Simulation summary

We ran DFT (r2SCAN) on InAgCl4 in #82 (under 1.5 GPa pressure) and found that its static dielectric constant κ is 5.8. When Ga2In4As3Sb3 in #156 (-1% strain applied along the [1-100] axis) is calculated with HISS, the atomic volume is 29.2 Å³/atom. We ran SevenNet-0 (machine-learned potential) on Al3Ga2Ta in #115 and found that its ΔEf is -0.18 eV per atom. We ran DFT-PBEsol on HgNa4Sb2 in #166 and found that its ΔEf is -0.34 eV per atom. When InAgTe2O8 in #12 is calculated with r2SCAN50, the atomic volume is 15.9 Å³/atom. We ran hybrid DFT (HSE06) on ilmenite-type NiMnO3 and found that its calculated band gap is 3.40 eV. Experimentally, NiMnO3 (rhombohedral, R-3) has a band gap of 2.2 eV (nanostructure, UV-visible absorption). When Au2LaSrSb2 in #164 is calculated with PET-MAD-S 1.6 (machine-learned potential), the atomic volume is 27.6 Å³/atom. We ran PET-MAD-S 1.6 (machine-learned potential) on ordered Sn0.5Ge0.4Si0.1 in #44 (sheared by +2.25% between the [001] and [100] axes) and found that its lowest optical phonon frequency at Γ (imaginary shown as negative) is 38.87 cm⁻¹. When Ru3LaSr2O9 in #164 is calculated with hybrid DFT (HSE06) (remark: doubtful), the calculated band gap is 0.35 eV. We ran TM on InZrY2N in #123 and found that its ΔEf is -1.03 eV per atom. When Zn3V in #221 is calculated with DFT (r2SCAN), the electronic DOS in a window of about ±0.2 eV centered on the Fermi energy is 0.472 states/eV per atom and the Fermi-surface average of vF is 3.815 10⁵ m/s. We ran PET-OMat-S (machine-learned potential) on InCuTi4N2 in #187 and found that its C44 is 65.58 GPa, its Poisson's ratio (Hill) is 0.270, its vL (polycrystal) is 6.269 km/s, its isotropic aggregate VS is 3.521 km/s and its elastic-constant Debye temperature TD is 488.9 K. We ran hybrid DFT (HSE06) on GaHg2CuS4 in #82 and found that its calculated band gap is 1.02 eV. When Ta3Ti2 in #166 is calculated with hybrid DFT (HSE06), the electronic DOS in a window of about ±0.2 eV centered on the Fermi energy is 1.303 states/eV per atom. We ran DFT (r2SCAN) on chalcopyrite CdSiP2 (remark: without LO-TO splitting) and found that its highest phonon wavenumber at q = 0 (without LO–TO splitting) is 477 cm⁻¹. When ordered Sn0.2Ge0.6Si0.2 in #44 is calculated with PET-OMAD-S (machine-learned potential) (remark: without LO-TO splitting), the highest phonon wavenumber at q = 0 (without LO–TO splitting) is 441 cm⁻¹.